* PN2F5 (space group P1): PET-MAD-S 1.6+D3(BJ) (machine-learned potential) formation energy -2.11 eV per atom
* La2STeH2 (space group P-3m1), +3% uniaxial strain along [1-100]: r2SCAN computed band gap 2.07 eV
* SrCaPd2CuGe3 (space group P1), +2% uniaxial strain along [001]: MACE-MPA-0 (machine-learned potential) volume 20.8 Å³ per atom
* LiNbIrIn (space group F-43m): HSE06 volume 15.7 Å³ per atom
* TaPCl (space group Cm), +1% biaxial strain in the (001) plane: rev-vdW-DF2 density of states within about 0.2 eV of the Fermi level 0.352 states/eV per atom, energy relative to the unstrained cell 1.470 meV/atom, mean in-plane stress, positive in tension 1.442 GPa
* tetragonal YNbO4 (space group I41/a): PBEsol median energy of the optical transitions 7.882 eV
* AuInGeSe2S2 (space group C2), +1.6% uniaxial strain along [100]: HSE06 (remark: doubtful) hole mass (harmonic mean over directions) 1.261 m_e
* Sc2HfZr3Zn6 (space group I4mm): PBEsol density of states within about 0.4 eV of the Fermi level 0.733 states/eV per atom
* MgAlBr6 (space group Fm-3m): AM05 volume 33.5 Å³ per atom
* Zr4NbC4 (space group I4/m): PBEsol+SOC density of states within about 0.2 eV of the Fermi level 0.471 states/eV per atom
* γ-tellurium dioxide, +4.5% shear strain between [010] and [100]: HSE06 computed band gap 4.17 eV; vs experiment: unstrained TeO2 (P41212): band gap = 3.58 eV (powder, 295 K, diffuse reflectance)
* CoPdNi3 (space group Imm2), +1.2% uniaxial strain along [001]: MACE-MPA-0 (machine-learned potential) volume 12.0 Å³ per atom
* CsTaI6 (space group C2/m): mBEEF electron effective mass 1.42 electron masses
* InScBrI3 (space group P1): rVV10 (remark: doubtful: it relaxed to a cell whose proportions differ from the given one's by over 8%) electron effective mass 3.19 electron masses
* MnCr6Ga6 (space group Immm): PBEsol+SOC density of states within about 0.4 eV of the Fermi level 0.757 states/eV per atom, largest spin moment on one atom 3.524 μB, largest orbital moment on one atom, in size 0.019 μB
* CoRuNi2 (space group Pm): PBEsol formation energy 0.10 eV per atom
* V5Mn6Si (space group Cmmm): PBEsol+DMFT computed band gap 0.00 eV
* Ta4Se3S5 (space group R3m): rVV10 computed band gap 0.00 eV
* Ru7IrNi2 (space group P3m1): HSE06 (remark: doubtful: it includes the strain energy of another functional's geometry) formation energy 0.12 eV per atom
* Ba2NiAs2 (space group I4/mmm): mTASK magnetic moment 0.40 μB per atom
* Ta3Pd (space group Cmmm): HSE06 lowest optical phonon at the zone centre (negative if imaginary) 54.60 cm⁻¹
* CaAgBi (space group P63mc), at 6 GPa: r²SCAN+SOC volume 24.1 Å³ per atom
* iron digermanide (FeGe2) (space group P4/mmm), spins alternating (110) planes: WC density of states within about 0.4 eV of the Fermi level 0.580 states/eV per atom, largest spin moment on one atom 0.000 μB; vs experiment: FeGe2 (I4/mcm): ordered moment = 1 μB (for Fe, 4.2 K, approximate)
* AGS (AgGaS2) (space group P3m1): PET-OMat-S (machine-learned potential) formation energy -0.37 eV per atom; vs experiment: AgGaS2 (I-42d): formation enthalpy = -302.8 kJ/mol (298 K, EMF)